Calculated properties

According to HSE, MnPbTeO6 [P312, trigonal] (remark: not the ground state) has a cell length a of 5.083 Å, a lattice parameter c of 5.479 Å, a ρ of 6.580 g/cm³, an average distance from each atom to its closest neighbor of 1.974 Å and a closest atom–atom distance of 1.897 Å. As measured, it has a = 5.101 Å (powder X-ray diffraction). As measured, MnPbTeO6 (kuranakhite) has a density of 6.71 g/cm³.
According to GGA-PBEsol, a (110)-oriented surface of Sr5Ca2 [C2/m, monoclinic] (10.6 Å slab) has a specific surface energy of 0.5 J/m².
According to GGA-PBEsol, a (001)-oriented surface of Pt2AuAg8 [C2/m, monoclinic] (12.2 Å slab) has a specific surface energy of 1.6 J/m².
At the TM level, an In_Yb[0] center in YbCoIn5 [P4/mmm, tetragonal] (28 atoms per supercell) (remark: doubtful) shows a density of states within about 0.4 eV of the Fermi energy of 0.514 states/eV per atom.
At the GGA-PBEsol level, a (11-20)-oriented surface of Sr2NiCu3Si2 [P3m1, trigonal] (6.1 Å slab) shows a workfunction of 3.5 eV.
At the HSE level, a Bi_Cu[0] center (3-fold site) in Cu4BiP10 [R3m, rhombohedral] (30-atom cell, μi = μi(pure element)) (remark: doubtful: it includes the strain energy of another functional's geometry) shows a formation enthalpy of 2.3 eV.
According to r²SCAN+rVV10, a Mo_V center in Sc2VRh5B2 [P4/mbm, tetragonal] (1 out of 4) (remark: doubtful: it includes the strain energy of another functional's geometry) has a substitution energy E_sub of 1.3 eV.
At the HSE level, Se substituting for P in Nb5B2P [I4/mcm] (12.5% Se) shows a density of states within about 0.4 eV of the Fermi energy of 0.213 states/eV per atom.
According to SevenNet-l3i5 (machine-learned potential), RhPt4 [I4/m, tetragonal] has a ΔHf of 0.0 eV/atom.
At the HSE12s level, the (11-20) surface of Hf2InC [R3m] (4.9 Å film) shows a workfunction of 3.6 eV.
According to vdW-DF, Y3RuO7 [C2221] (remark: not the ground state) has a maximum site-projected spin moment of 1.916 μB.
According to GGA-PBEsol, Gd substituting for La in BaLaAlS4 [P21/m] (1 in 4) has a total spin moment ms of the cell of 7 μB and a maximum site-projected spin moment of 6.928 μB.
At the TPSS level, a Si_O center in CdIn2O4 (cadmium indium oxide) [I4_1/amd, tetragonal] (1 out of 16) (remark: doubtful: the moment doesn't fit the electron count, so bands are partly filled on this k-mesh) shows a total spin moment ms of the cell of 0.561 μB and a maximum site-projected spin moment of 0.119 μB.
According to r²SCAN+SOC, a (11-20)-oriented surface of ZrNbW2N4 [P-6m2, hexagonal] (5.9 Å slab) has a workfunction of 3.9 eV.
According to rev-vdW-DF2, P substituting for As (4-fold site) in Ca2MgRh4As3 [P-4m2] (1 in 12) has a density of states within about 0.4 eV of the Fermi energy of 0.441 states/eV per atom.
According to GGA-PBEsol, a Sb_Ge center (site 8 of 11) in Ge11Si5 [Cm, monoclinic] (1 out of 33) has a substitution energy E_sub of 1.0 eV.